HgBe2Te3 (I-4m2, no. 119) by DFT (r2SCAN) → magnetic moment 0.00 μB per atom
Fe2P (P-62m) by DFT (r2SCAN) → magnetic moment 1.05 μB per atom; vs experimental value: saturation moment per atom 0.98 μB (single crystal, 4.2 K, magnetization along the principal axes)